PBE0@PBE gives a B atom occupying a Si lattice site (B$_{Si}$) in GeSi$_2$O$_6$ (space group C2) (1 in 8) a calculated width of the largest electronic gap close to E$_F$ of 5.192 eV, a calculated energy gap between occupied and unoccupied states of 1.431 eV, a net spin magnetic moment per cell of 1 Bohr magnetons and a maximum local spin moment of 0.156 Bohr magnetons.
SCAN predicts that a N atom occupying a C lattice site (N$_{C}$) in Nb$_2$CAs MAX phase (12.5% N) has a density of states within about 0.4 eV of the Fermi energy of 0.351 states/eV per atom.
PBEsol predicts that the (110) surface of alpha-CsCl (space group Pm-3m) (11.5 Å film) has an EA of 0.97 eV.
LDA predicts that the (11$\bar{2}$0) face of TiMgB$_4$ (space group P6/mmm) (6.0 Å film) has a density of states within about 0.2 eV of the Fermi energy of 0.439 states/eV per atom.
r2SCAN predicts that a neutral Zn-site vacancy (V$_{Zn}$) in ordered Mg$_{0.5}$Zn$_{0.5}$O (space group R$\bar{3}$m) (28-atom cell) has a net spin magnetic moment per cell of 2 Bohr magnetons and a maximum local spin moment of 0.152 Bohr magnetons.
PBE predicts that a neutral Si-site vacancy (V$_{Si}$) in ordered TiSi$_{0.5}$Ge$_{0.5}$ (space group Pmmm) (32-atom cell) has a density of states within about 0.4 eV of the Fermi energy of 0.741 states/eV per atom.
PBE gives a Se atom occupying an I lattice site (Se$_{I}$) in tetragonal scheelite KO$_4$I (1 in 4) a net spin magnetic moment per cell of 1 Bohr magnetons and a maximum local spin moment of 0.145 Bohr magnetons.
r2SCAN predicts that the (110) face of SnFeRu$_2$ (space group Fm$\bar{3}$m) (4.3 Å film) (remark: doubtful: it includes the strain energy of another functional's geometry) has a surface energy of 1.94 J m⁻².
HSE06@PBE gives Zn$_2$MgO$_3$ (space group Cmc2$_1$) a calculated electronic band gap of 3.25 eV. Experimentally, Zn2MgO3 (alloy, P63mc) has a band gap of 3.99 eV (film, optical transmission).
PBE gives a neutral Si self-interstitial (Si$_{i}$) in SiO$_2$ (space group I4/mcm) (24-atom cell) a calculated width of the largest electronic gap close to E$_F$ of 2.268 eV and a calculated energy gap between occupied and unoccupied states of 2.186 eV. In experiments on undoped SiO2 (hexagonal, P3121), the band gap is 8.9 eV (direct).
PBE gives ordered ZnSe$_{0.5}$Te$_{0.5}$ (space group R3m) a cell parameter a of 4.220 Å, a c-axis length of 20.65 Å, a mass per unit volume of 5.277 g/cm³, an average distance from each atom to its closest neighbor of 2.534 Å and a minimum distance between any two atoms of 2.480 Å.
PBEsol gives a Ga atom occupying an Al lattice site (Ga$_{Al}$) (site 3 of 4) in Al$_4$MoTi (space group Amm2) (1 in 24) a density of states within about 0.4 eV of the Fermi energy of 0.610 states/eV per atom.
PBEsol predicts that the (100) surface of LaCoSi (space group P4/nmm) (8.0 Å film) has a WF of 3.06 eV. Experiment gives LaCoSi (P4/nmm) a work function of 2.7 eV.
PBE+D3(BJ) predicts that a neutral Ga-on-Te antisite defect (Ga$_{Te}$) (next to 3 In) in ordered In$_{0.75}$Ga$_{0.25}$Te$_{0.5}$Se$_{0.5}$ (space group P3m1) (32-atom cell) (remark: doubtful) has a net spin magnetic moment per cell of 0.306 Bohr magnetons and a maximum local spin moment of 0.023 Bohr magnetons.
PBE predicts that a neutral C-site vacancy (V$_{C}$) in Ge$_3$C (space group P$\bar{6}$m2) (32-atom cell) has a density of states within about 0.4 eV of the Fermi energy of 0.180 states/eV per atom.
r2SCAN gives the (010) face of ordered In$_{0.25}$Ga$_{0.75}$As$_{0.25}$P$_{0.25}$Sb$_{0.5}$ (space group Cm) (8.4 Å film) (remark: doubtful: it includes the strain energy of another functional's geometry) a surface energy of 0.54 J m⁻².
PET-OMat-S (machine-learned potential) predicts that GaNi$_2$As (space group Pmn2$_1$) (remark: without LO-TO splitting) has a top zone-centre optical mode of 269 cm-1.
HSE06@PBE gives the (10-10) surface of cinnabar HgTe (space group P3121) (14.3 Å film) a calculated electronic band gap of 0.82 eV. Experimentally, bulk HgTe (F-43m) has a band gap of 0 eV (a semimetal, at an unstated temperature).
PBEsol predicts that TaKO$_3$ (space group C2/m) has a mass per unit volume of 5.666 g/cm³, an average distance from each atom to its closest neighbor of 2.060 Å, a cell parameter a of 9.589 Å, a length of lattice vector b of 8.451 Å, a c-axis length of 7.784 Å and a conventional unit-cell parameter β of 94.96 degrees. Experiment gives TaKO3 (perovskite, Pm-3m) a density of 6.97 g/cm³.
PBE predicts that a (111) surface slab of In$_2$Pt (about 15 Å thick, with Ga for the outermost In) has a density of states within about 0.2 eV of the Fermi energy of 0.434 states/eV per atom.
PBEsol gives the (001) face of Zr$_2$N (space group P4$_2$/mnm) (6.5 Å film) an average distance from each atom to its closest neighbor of 2.134 Å, a film thickness (nucleus to nucleus) of 4.699 Å and a minimum distance between any two atoms of 2.041 Å.
r2SCAN predicts that a (010) surface slab of AlGaInAs$_3$ (about 10 Å thick ({100} on the underlying tetragonal axes)) has an EA of 4.15 eV.
SevenNet-l3i5 (machine-learned potential) predicts that a neutral Ti self-interstitial (Ti$_{i}$) in B3 TiC (54-atom cell, Ti-rich) has a formation energy E$_f$ of -1.80 eV.
HSE06@PBE gives the (100) face of Ga$_2$InP$_2$As (space group Imm2) (6.1 Å film) an EA of 4.41 eV.